Simulation summary

| Compound | Symmetry | Functional | Volume [Å³/atom] | expt. |
|---|---|---|---|---|
| Pt3Pa | Pm-3m | DFT-r2SCAN | 18.1 | - |
| ZnRb2Br4 | P21/m | r2SCANh | 35.9 | ZnRb2Br4 (Pna21): volume = 35.64 Å³/atom (diffraction) |
| Rh3CsO6 | P41 | DFT-r2SCAN | 15.2 | - |
| BaCo2As2O8 | R-3 | DFT-r2SCAN | 13.1 | volume = 13.08 Å³/atom (293 K, diffraction) |
| Cr3Co2O12 | Pbcn | DFT-r2SCAN | 10.9 | - |
| FeNbSb | P-62m | DFT-r2SCAN | 17.1 | - |
| Au | R-3m | r2SCAN+rVV10 | 18.2 | Au (Fm-3m): volume = 16.96 Å³/atom (diffraction) |
| NaKSi2O5 | P-1 | r2SCAN+rVV10 | 14.0 | NaKSi2O5 (P21/c): volume = 14.52 Å³/atom (diffraction) |
| Pb2BF7 | P-1 | r2SCAN+rVV10 | 14.1 | - |
| Ga3Zr8Si5Te8 | P-4m2 | DFT-PBEsol | 20.6 | - |
| GaMnN2 | P-4m2 | DFT-r2SCAN | 11.6 | - |
| Ti2InLaSb2O12 | P2/c | DFT-r2SCAN | 12.6 | - |
| Re2BiO6 | C2/c | DFT-r2SCAN | 12.2 | - |
| Li6Zn6V5SbO24 | P1 | DFT-r2SCAN | 13.2 | - |
| Hg2Ta3Ti4B12 | P-3m1 | DFT-r2SCAN | 10.3 | - |
| Be3Y2Si5 | P-3m1 | DFT-r2SCAN | 17.3 | - |
| NaZr8TaC8Bi2 | P3m1 | DFT-r2SCAN | 15.3 | - |
| Sc3Mo8N16 | P63/mmc | DFT-r2SCAN | 10.1 | - |
| IrSc6O12 | R-3 | DFT-r2SCAN | 11.3 | - |
| ordered Sn0.5Ge0.5Se | R3m | optB86b-vdW | 25.1 | - |
| W3TiC4 | R3m | DFT-r2SCAN | 10.3 | - |
| AgBe4VO7 | P63mc | DFT-r2SCAN | 8.3 | - |
| Ta8RbC4O2Se6 | P-3m1 | DFT-r2SCAN | 20.9 | - |
| Cu8Ba8KP8 | R3m | r2SCAN+rVV10 | 24.6 | - |
| Be3Zn2MgTe6 | I-42d | r2SCAN+rVV10 | 25.9 | - |
| Nb2TiZrN5 | Cm | DFT-r2SCAN | 11.4 | - |
| Al2Au3Cu | Pmc21 | DFT-r2SCAN | 15.4 | - |
| LiTi2Ta6Nb10C15S6 | P31m | DFT-r2SCAN | 12.8 | - |
| Sn2AgPd11Te4 | P4mm | DFT-r2SCAN | 19.3 | - |
| Li2MgSiTe4 | Pmn21 | DFT-HSE06 | 30.5 | - |
| TaLa2N2S2 | I4/mmm | DFT-r2SCAN | 18.1 | - |
| Sn4Ta4Ti5C6 | P3m1 | DFT-PBEsol | 14.1 | - |